{"compound": "orthorhombic Co5Cr", "space_group": "#65", "method": "r²SCAN", "total magnetic moment per atom [μ_B/atom]": 1.76}
{"compound": "cubic AlIrCo", "space_group": "#216", "system": "120° spiral spin structure", "method": "GGA-PBEsol", "mean NN distance [angstrom]": 2.469}
{"compound": "orthorhombic Zn6AgSc", "space_group": "#38", "method": "PET-OMat-S (machine-learned potential)", "aggregate shear-wave velocity V_S [km/s]": 1.458, "Debye characteristic temperature from elastic data [K]": 193.9}
{"compound": "triclinic ordered Ir2Te1.25S1.75", "space_group": "#1", "system": "(001)-plane biaxial strain: -2.4%", "method": "PET-MAD-S 1.6 (machine-learned potential)", "atomic volume [Å³ per atom]": 18.3}
{"compound": "trigonal Cu2Ni3Ag", "space_group": "#164", "method": "r²SCAN", "elastic stiffness c13 [GPa]": 109.0, "elastic stiffness c33 [GPa]": 300.0, "elastic stiffness c44 [GPa]": 52.85, "largest on-site spin moment [μB]": 0.534, "ν (Hill average)": 0.336, "aggregate compressional wave velocity V_P [km/s]": 5.157}
{"compound": "tetragonal Ga2NiMgCa", "space_group": "#123", "system": "P = 3 GPa", "method": "r²SCAN", "DOS near E_F (about ±0.2 eV) [states/eV per atom]": 0.438}
{"compound": "CsCl-type AuTi", "system": "P = 7.5 GPa", "method": "r²SCAN+SOC", "DOS near E_F (about ±0.2 eV) [states/eV per atom]": 0.782, "largest on-site spin moment [μB]": 0.793, "highest atom-resolved orbital moment m_L in absolute value [μB]": 0.028, "measured": "AuTi (orthorhombic Pmma) at ambient pressure: ordered moment = 0.15 μB (for Ti, neutron diffraction)"}
{"compound": "tetragonal AuBaSeF", "space_group": "#129", "system": "using the BaAgSeF cell parameters", "method": "GGA-PBEsol", "elastic stiffness c44 [GPa]": -67.48}
{"compound": "orthorhombic AlNi8Gd2Ge", "space_group": "#71", "method": "r²SCAN", "total magnetic moment per atom [μ_B/atom]": 1.18}
{"compound": "tetragonal Cd5ScLu4", "space_group": "#123", "method": "PET-OMat-S (machine-learned potential)", "elastic stiffness c44 [GPa]": 49.47, "ν (Hill average)": 0.274, "aggregate compressional wave velocity V_P [km/s]": 3.401, "aggregate shear-wave velocity V_S [km/s]": 1.897, "Debye characteristic temperature from elastic data [K]": 217.3}
{"compound": "orthorhombic SnAg2SiTe4", "space_group": "#40", "method": "PET-MAD-S 1.6 (machine-learned potential)", "highest Gamma-point phonon wavenumber of the calculated cell [cm-1]": 360.9, "configurational energy (Fmm2 ordering taken as zero) [meV per atom]": 80.65}
{"compound": "Pu2O2S", "space_group": "P-3m1", "system": "+1.6% uniaxial strain along [0001]", "method": "HSE", "total magnetic moment per atom [μ_B/atom]": 2.00}
{"compound": "HfTa2VC3", "space_group": "R3m", "system": "+2% biaxial strain in the (0001) plane", "method": "GGA-PBEsol", "DOS near E_F (about ±0.2 eV) [states/eV per atom]": 0.721, "energy difference ΔE with respect to the unstrained lattice [meV per atom]": 10.55, "average in-plane stress (σ_xx + σ_yy)/2 (tensile > 0) [GPa]": 7.135}
{"compound": "monoclinic C14H8O2", "space_group": "#14", "system": "P = 1.5 GPa", "method": "MS1", "m_e* [m_0]": 2.51}
{"compound": "triclinic C14H12O8S4", "space_group": "#2", "method": "r²SCAN+D3(BJ)", "lattice parameter along the a axis [angstrom]": 6.838, "lattice parameter b [angstrom]": 7.753, "c lattice constant [angstrom]": 8.380, "density ρ [g/cm3]": 1.729, "mean NN distance [angstrom]": 1.249, "shortest bond length from S to its first coordination sphere [angstrom]": 1.736, "measured": "a = 6.867, b = 7.878, c = 8.434 Å (single crystal, 100 K, single-crystal X-ray diffraction, on the paper's own axes)"}
{"compound": "Rb2TlAs", "space_group": "Amm2", "method": "v2-sregTM", "calculated minimum direct band gap [eV]": 0.369}
{"compound": "K4OBr2", "space_group": "I4/mmm", "system": "+3% uniaxial strain along [110]", "method": "vdW-DF-cx", "atomic volume [Å³ per atom]": 31.9, "measured": "unstrained K4OBr2 (I4/mmm): volume = 31.25 Å³/atom (diffraction)"}
{"compound": "cubic RhCoMnHf", "space_group": "#216", "system": "uniaxially strained by -0.5% along [001]", "method": "r²SCAN", "calculated bandgap energy [eV]": 0.00}
{"compound": "Al6N2P3As", "space_group": "P3m1", "system": "at 2 GPa", "method": "r²SCAN", "atomic volume [Å³ per atom]": 16.9}
{"compound": "tetragonal In9LaCa2", "space_group": "#123", "method": "r²SCAN", "atomic volume [Å³ per atom]": 26.1}
{"compound": "C5H11NO2", "space_group": "P21/c", "method": "r²SCAN+D3(BJ)", "atomic volume [Å³ per atom]": 8.2, "measured": "volume = 8.79 Å³/atom (100 K, diffraction)"}
{"compound": "BeHg2SeTe2", "space_group": "Imm2", "method": "SevenNet-0+D3(BJ) (machine-learned potential)", "remark": "doubtful: it relaxed to a cell whose proportions differ from the given one's by over 8%; without LO-TO splitting", "highest Γ-point phonon frequency [cm-1]": 451}
{"compound": "hexagonal Zr6SiSb2", "space_group": "#189", "method": "HSE", "atomic volume [Å³ per atom]": 21.5}
{"compound": "orthorhombic FeZr2Hf4As2", "space_group": "#38", "method": "HSE", "calculated bandgap energy [eV]": 0.00}